compound	symmetry	case	method	remark	result	experiment
amorphous Si$_3$N$_4$ film surface with NH$_2$ and NH site densities of 4.3 and 4.3 nm⁻², respectively	-	reaction N-H* + SiMe2(tBu)(NMe2) → N-SiMe2(tBu)* + HNMe2 (SiMe2(tBu)(NMe2) = (tert-butyl)(dimethylamino)dimethylsilane), 1.16 nm² cell	r2SCAN+rVV10	not checked against measurements; its edge-sharing tetrahedra may be unusually reactive; one patch of a glass that a learned potential made; the slab has a lower form	reaction energy from the separated reactants to the adsorbed products -0.93 eV; reaction energy between isolated reactants and isolated products -0.58 eV; desorption energy of the gaseous by-product 0.35 eV	-
Ru(0001) with a terrace F coverage of 4.0 nm⁻²	-	etch step *RuF3 + *F → RuF4(g) (the Ru is an adatom, and takes F from the terrace), 1.01 nm² cell	rev-vdW-DF2//r2SCAN+rVV10	not checked against measurements; a higher saddle may lie on the way; a structure isn't fully relaxed; its electronic state is in doubt	forward activation energy 0.64 eV; E$_a$,rev (from the adsorbed products) 0.10 eV	-
InGaZnO$_4$	P2/m	complex formed by an aluminum-on-zinc substitution and an indium vacancy, Ga and Zn ordered in rows, charge -1, spin 1/2, on the In site with 6 O at a mean 2.19 Å, about Cs symmetry, nucleus: In with 6 O at 2.10 to 2.28 Å, 2.22 Å from the atom with the most spin, mean of 2 alike	HSE06 hybrid DFT	the isotropic part lacks core polarization	isotropic part of the ¹¹⁵In hyperfine interaction -78.8 MHz; anisotropic ¹¹⁵In hyperfine interaction constant b (A∥ = a + 2b) -2.14 MHz	-
the transition state of the gas-phase oxidative addition Mo(CH2CHCH2)Cp(CO) + NH3 → MoH(CH2CHCH2)(NH2)Cp(CO)	-	singlet path	ωB97X-D3(BJ)	-	magnitude of the imaginary vibrational frequency 1122 cm⁻¹; C–H bond length (additional bond between the reactants) 1.71 Å; Mayer bond order for the additional inter-reactant C-H bond 0.20; Σq_Hirshfeld (atoms of reactant 1) 0.13 e	-
methylated amorphous SiO2 (a model of SiOCH), with 2.8 Si-CH3 and 1.4 OH per nm²	-	bis(ethylcyclopentadienyl)ruthenium adsorbed, 1.45 nm² cell	optB88-vdW//r2SCAN+rVV10	not checked against measurements; one patch of a glass that a learned potential made; the slab may have a lower form	adsorption energy for molecular (undissociated) adsorption, negative if favorable -1.10 eV	-
BH$_2$Cl* → BH$_2$* + Cl* on Cu(111)	-	-	rev-vdW-DF2	this method missed its lab check	activation energy (E$_a$) relative to the adsorbed reactant state 0.30 eV; transition-state energy relative to the gas-phase reactant -0.71 eV	-
B2 NiAl	Pm-3m	P on Al's site	r2SCAN meta-GGA	not checked against measurements	relaxation volume ΔV$_{rel}$ -1.9 Å^3; slope of the defect formation energy versus biaxial strain in the (001) plane (tensile positive) 15 meV/%; dE_f/dε (uniaxial stress ∥ [100], tensile ε > 0) 5 meV/%	-
gaseous Ir(EtCp)(C2H4)2	-	name: (ethylcyclopentadienyl)bis(ethylene)iridium	ωB97X-D3(BJ)	-	Hirshfeld partial charge on iridium 0.20 e; Hirshfeld charge of the ethylcyclopentadienyl group 0.04 e; Hirshfeld charge on each ethylene ligand -0.12 e	-
monoclinic HfO$_2$	-	complex formed by a carbon-on-oxygen substitution and a silicon-on-hafnium substitution, charge +3, spin 1/2, on the O site with 3 Hf at a mean 2.08 Å, about C1 symmetry, nucleus: Si with 4 O at 1.71 to 1.83 Å and 1 C at 1.84 Å, part of the defect, 1.84 Å from the atom with the most spin	HSE06 hybrid DFT	-	Voronoi spin population of the atom 0.025 electrons; s contribution to the site's PAW-sphere spin magnetisation 0.006 electrons; p-orbital spin population in the atom's PAW sphere 0.009 electrons; d-orbital spin population in the atom's PAW sphere 0.007 electrons	-
third transition state for cleavage of the Si–O bond in the SiO$_2$ cluster model SiF$_3$-OSi(OH)$_3$ by HF$_2$⁻ in aqueous solution	-	3 further explicit waters, etchant at 1 mol/L, associative path; at this point: H transfer	B3LYP-D4/C-PCM	-	distance between the central Si and the leaving O 1.859 Å; magnitude of the imaginary vibrational frequency 554 cm⁻¹	-
(10-10) 180° domain wall in wurtzite CdSe	-	the zigzag inversion boundary IDB*, at -3% biaxial strain across the polar axis	LDA on r2SCAN+rVV10 geometries	not checked against measurements; the cell's two walls may interact	γ$_{DW}$ 138.3 mJ/m²; energy barrier for domain-wall motion by one step, per unit area 261.4 mJ/m²	-
the gas-phase ion-pair formation e⁻ + Mo(NtBu)2(NH2)2 → Mo(NtBu)(NH2)2⁻ + NtBu⁺ (rearranged) + e⁻	-	-	ωB97M-V//ωB97X-D3(BJ)	not checked against measurements	0 K thermochemical limit for the reaction 9.93 eV	-
[Bi(NH$_3$)(H$_2$O)$_7$]³⁺ + NH$_3$ ⇌ [Bi(NH$_3$)$_2$(H$_2$O)$_6$]³⁺ + H$_2$O in water	-	-	ωB97M-V/C-PCM//B3LYP-D4 with no outer waters	the same calculation in ωB97M-V/SMD missed its lab check	log K for binding at 25 °C 7.1	-
amorphous Ga$_2$O$_3$	-	Ga atom (bonded to 6 O; to 5 O without the defect; 3.84 Å from the defect) at an O vacancy holding one H (charge -1; as H on metal; the missing O was bonded to 3 Ga; nearest metals Ga at 1.7 Å, Ga at 1.9 Å, Ga at 2.2 Å, Ga at 2.7 Å and Ga at 3.2 Å)	HSE06 on r2SCAN geometries	such values missed their lab check; a learned potential made the glass; metals trap two of the electrons, and in HSE06 such forms are almost never as stable as charge +1	⁷¹Ga quadrupole coupling constant (C_Q) 29.5 MHz	-
host O atom near the interface of a-HfO$_2$ on a-In$_2$O$_3$	-	3.7 Å into the amorphous In2O3 from interface 1, total charge +1, reaction: O-H → H on another O, sought towards the channel's middle	r2SCAN meta-GGA	one path at one site in one model; not checked against measurements	activation energy of the forward reaction 0.10 eV; reverse energy barrier 0.57 eV; reaction energy ΔE$_r$ (E$_{FS}$ − E$_{IS}$) -0.47 eV	-
gas-phase dissociative electron attachment e⁻ + W(O)Me2 → W(O)Me + CH3⁻	-	-	CCSD(T)//ωB97X-D3(BJ)	not checked against measurements; a ground state's spin is unsure	0 K thermochemical limit for the reaction 3.16 eV	-
reaction of the HF2⁻ anion with NbO(OH)2–ONbO(OH)2 (model compound for Nb2O5) that cleaves the Nb–O linkage in water	-	3 extra explicit H2O, [etchant] = 1 M, incoming ligand coordinates to the metal first	r2SCAN-D4/SMD//B3LYP-D4	this method missed its lab check; includes the metal's uptake of water; the metal may hold too few waters; forms with a further bridge, which can be much lower, were left out	ΔG$_{TS4}$ relative to the sum of the isolated reactants (Nb-O scission, T = 25 °C) -50.9 kJ mol⁻¹; Gibbs free energy change from the separated reactants to the product complex at 25 °C -52.3 kJ mol⁻¹	-
(Na, Y)-codoped w-ZnO with Na on 8.33% and Y on 8.33% of cation sites	-	stress-free, one quasi-random Zn40Na4Y4O48 cell	r2SCAN meta-GGA	not checked against measurements	ε$_⊥$^S (static, E ⊥ c) 9.08; static k value along c at fixed strain 11.62	-
an isolated pair of neutral Mg and Sb atoms	-	lowest electronic state found, positive if the Sb end is positive	scalar-relativistic r2SCAN	-	dipole moment at R = 0.6 Å 1.88 D; dipole moment at R = 0.7 Å 0.57 D; dipole moment at R = 0.8 Å -0.64 D; dipole moment at R = 0.9 Å -0.66 D; dipole moment at R = 1 Å -1.07 D; dipole moment at R = 1.1 Å -1.46 D	-
gaseous Pb(OH)4⁺	-	doublet, cation of: tetrahydroxolead	ωB97X-D3(BJ)	-	Hirshfeld partial charge on lead 0.98 e; lowest Hirshfeld charge on a single hydroxo ligand -0.07 e; maximum OH ligand charge (Hirshfeld) 0.26 e; Hirshfeld spin population on the Pb atom 0.02; min. Hirshfeld spin pop. per OH ligand 0.00; maximum Hirshfeld spin population (α − β) of one coordinated OH group 0.98	-
monoclinic ZrO$_2$	P2$_1$/c	complex formed by a fluorine-on-oxygen substitution and a silicon-on-zirconium substitution, in its lowest form at each charge	r2SCAN meta-GGA	not checked against measurements	P$_{min}$ (q = -1, E$_F$ at VBM), lowest principal value of the elastic dipole tensor P$_{ij}$ (P > 0 for expansion) 4.2 eV; intermediate principal value of the elastic dipole tensor (positive = expansive) for charge state -1, Fermi level at the VBM 9.1 eV; largest principal value of the elastic dipole tensor in charge state -1 with the Fermi level at the VBM (positive for lattice expansion) 13.3 eV	-
Σ97 (940)[001] symmetric tilt grain boundary in fcc Al	-	-	r2SCAN meta-GGA	not checked against measurements	Griffith work of fracture to the crystal's plain, relaxed surfaces 1.61 J m⁻²; Griffith work of fracture of the perfect crystal on the boundary planes 2.31 J m⁻²	-
Si(111)-H surface with 10.4 nm⁻² of additional adsorbed H on top of one H per top Si atom	-	reaction H(g) → H(surface), 1.15 nm² cell	r2SCAN+rVV10	this method missed its lab check on metals; a rebuilt layer, which a real surface needn't reach	mean energy change of the reaction on going from zero to this coverage -2.23 eV	-
amorphous Al2O3 with 7.2 OH per nm²	-	reaction OH* + EtOH → OEt* + H2O (EtOH = ethanol), 1.11 nm² cell	HSE06-D3(BJ)//r2SCAN+rVV10	r2SCAN+rVV10 missed its lab check on barriers; one patch of a glass that a learned potential made; the slab has a lower form	energy barrier with respect to the adsorbed state 0.95 eV; ΔE‡ relative to the separated reactants -0.14 eV	-
SrGe2	P-3m1	-	r2SCAN meta-GGA	-	lattice constant a 4.124 Å; length of lattice vector c 5.164 Å	a = 4.104, c = 5.165 Å (diffraction)
(0001) surface of AlN, three quarters of its topmost aluminum atoms capped by NH$_2$ and the remainder by NH$_3$, after exchanging 9.0 NH$_2$ per square nanometer for chlorine	-	reaction NH2(surface) + HCl(g) → Cl(surface) + NH3(g), 1.00 nm² cell	HSE06//r2SCAN+rVV10	not checked against measurements; the polar slab has an unscreened field	mean energy change of the reaction on going from zero to this coverage -0.70 eV; incremental reaction energy, averaged from 6.0 per nm² up to this coverage -0.27 eV	-
a-HfSiO$_4$	-	reaction Hf-O + H2O → Hf-OH + H-O of one molecule with one Hf-O bond, at one 2.24 Å bond picked as typical, with the attacked Hf bonded to 6 O, and the leaving O to 1 Si and 2 Hf at angles of 104° and 127° to the bond	rev-vdW-DF2 on r2SCAN+rVV10 geometries	not checked against measurements; a learned potential made the glass; other bonds change too; the search is unsure in glasses with a metal	pre-reactive complex energy relative to the separated reactants (free molecule and empty glass) -0.71 eV	-
electron-impact ion-pair formation of Mn⁺ and F⁻ from gas-phase MnF	-	-	r2SCAN-D4//ωB97X-D3(BJ)	not checked against measurements	0 K thermochemical limit for the reaction 8.84 eV	-
Cu$_2$O(100) with 5.6×10¹⁴ cm⁻² bridging OH (copper native oxide model)	-	H2 adsorbed on a full inhibitor layer of acetic acid (bound by AcOH + OH* → C2H3O2* + H2O; 5.6 per nm²), 1.43 nm² cell	transition-state theory on optB88-vdW//r2SCAN+rVV10	r2SCAN+rVV10 missed its lab check on layers' densities and losses; the reference surface relaxed to a lower form	log10 of the molecular desorption rate constant in s⁻¹ at 450 °C 13.1	-
the gas-phase dissociative ionization e⁻ + Cu(OAc) → Cu + OAc⁺ (rearranged) + 2 e⁻	-	-	CCSD(T)//ωB97X-D3(BJ)	not checked against measurements	0 K thermochemical limit for the reaction 11.34 eV	-
LaNi$_2$Ge$_2$	I4/mmm	r2SCAN structure	r2SCAN + Boltzmann transport with a constant mean free path	this method missed its lab check	apparent carrier concentration from the magnitude of the mean Hall coefficient at 295 K 4.43 ×10²² cm⁻³; ratio of Hall mobility to mean free path (in nm) at 295 K 1.25 cm²/Vs	-
Mo at the Σ11 (113)[1-10] symmetric tilt grain boundary in fcc Ir	-	substituting on the most compressed Ir site, one solute atom per 0.86 nm²	r2SCAN meta-GGA	this method missed its lab check	E$_{seg}$ vs. substitutional solute in bulk Ir (E$_{seg}$ < 0: segregation favored) 0.05 eV	-